triclinic C4H12I4N2 (space group P-1, No. 2) (6 GPa) was studied in DFT-HSE06, where its longest C–neighbour distance in the first coordination sphere equals 1.089 Å and its volume strain εV equals -28.05 %. MnCr2Co5 (space group Cmmm) was studied in DFT-PBEsol, where its mean density of states in a window of roughly ±0.2 eV centred on EF equals 1.138 states/eV per atom, its Voigt–Reuss–Hill shear modulus equals 177.2 GPa, its Young's modulus (Voigt–Reuss–Hill average) equals 443.2 GPa, its VRH Poisson's ratio equals 0.251, its longitudinal acoustic velocity (polycrystalline average) equals 7.590 km s⁻¹ and its transverse elastic wave velocity in the polycrystal equals 4.377 km s⁻¹. monoclinic CrW3O12 (space group Cm, No. 8) was studied in DFT-r2SCAN (remark: doubtful: the cells may differ in a second way, such as a distortion that only some of them made, so their differences needn't come from the stated change), where its calculated Eg equals 1.4 eV. trigonal ordered In0.125Ga0.875Se0.875S0.125 (space group P3m1, No. 156) (biaxial ε∥ = +2%, (0001) plane) was studied in PBEsol+D3(BJ), where its hole effective mass (harmonic mean over directions) equals 0.189 m0. Within DFT-HSE06, In6GaAs7 (space group R3) is found to have a calculated direct band gap of 0.500 eV and a hole effective mass (harmonic mean over directions) of 0.074 m0. Within DFT-HSE06, monoclinic VZnPO6 (space group Cm, No. 8) is found to have a calculated Eg of 4.0 eV. Within PET-MAD-S 1.6 (machine-learned potential), tetragonal CoRu4Zr5 (space group P4/mmm, No. 123) (3 GPa) is found to have an average volume per atom of 17 Å3/atom. monoclinic C7H7NO2S4 (space group P21/c, No. 14) was studied in r2SCAN+D3(BJ) (remark: doubtful), where its hole effective mass (harmonic mean over directions) equals 4.587 m0. Within DFT-HSE06, monoclinic Sc2LuMg3N3O3 (space group C2/m, No. 12) is found to have an average volume per atom of 11 Å3/atom. tetragonal CuIr (space group I41/amd, No. 141) was studied in DFT-PBEsol, where its mean density of states in a window of roughly ±0.2 eV centred on EF equals 0.928 states/eV per atom, its average Fermi velocity equals 3.037 10⁵ m/s, its Voigt–Reuss–Hill shear modulus equals 94.28 GPa, its Young's modulus (Voigt–Reuss–Hill average) equals 253.4 GPa, its elastic tensor component C11 equals 338.3 GPa and its elastic tensor component C12 equals 226.0 GPa. tetragonal Al6MnCa (space group P4/mmm, No. 123) was studied in DFT-HSE06, where its magnetic moment per atom equals 0.4 μ_B/atom. monoclinic MgSrO4 (space group C2, No. 5) (biaxial ε∥ = +0.5%, (100) plane) was studied in AM05, where its electron effective mass m* equals 1.44 m0. Within DFT-HSE06, tetragonal ZnCu2CrN (space group P4/mmm, No. 123) is found to have a calculated Eg of 0.0 eV. Within DFT-HSE06, tetragonal ordered Cs0.5Rb0.5HCl2 (space group I422, No. 97) (1.5 GPa) is found to have a calculated Eg of 6.9 eV. rhombohedral La2CaGeO6 (space group R-3, No. 148) was studied in DFT-r2SCAN, where its θD from elastic constants equals 428.4 K. Within WC, CMn2 (space group C2/m) (spins parallel) is found to have a mean density of states in a window of roughly ±0.4 eV centred on EF of 1.031 states/eV per atom, a spin polarisation near the Fermi level of 40.50 % and a maximum local spin moment of 1.761 Bohr magnetons. triclinic InSeCl7 (space group P1, No. 1) was studied in r2SCAN0, where its calculated direct band gap equals 5.229 eV. When unstrained BaSbO3 (breathing-distorted cubic perovskite, Fm-3m) is measured, the smallest direct gap is 2.54 eV (powder, 300 K, diffuse reflectance spectroscopy). monoclinic BaSbO3 (space group C2/m, No. 12) (uniaxial [001] strain of +1.5%) was studied in mTASK, where its calculated Eg equals 1.3 eV. Within DFT-HSE06, CaIn2As (space group P4/mmm) is found to have a calculated Eg of 0.0 eV. Within HSE06+D3, CdI2-type YbI2 (remark: doubtful: two programs disagree under rVV10; 4f levels left out) is found to have a calculated direct band gap of 5.100 eV and a hole effective mass (harmonic mean over directions) of 0.872 m0. trigonal ordered Cd0.75Zn0.25S0.75Te0.25 (space group P3m1, No. 156) (4 GPa) was studied in DFT-HSE06, where its calculated Eg equals 0.7 eV. As measured, unstrained HfPd2In (Heusler, Fm-3m) has a band gap of 0 eV (a metal, no gap). HfPd2In (space group P4/mmm) (+1.6% biaxial strain in the (001) plane) was studied in DFT-HSE06, where its calculated Eg equals 0.0 eV. UNi2In (space group Fm-3m) (+2.4% biaxial strain in the (001) plane) was studied in SevenNet-l3i5 (machine-learned potential), where its lowest optical phonon frequency at Γ (imaginary shown as negative) equals -52.52 cm⁻¹. Within RPA@r2SCAN, tetragonal Al4Co5Ta (space group P4/mmm, No. 123) is found to have a formation energy of -0.4 eV per atom.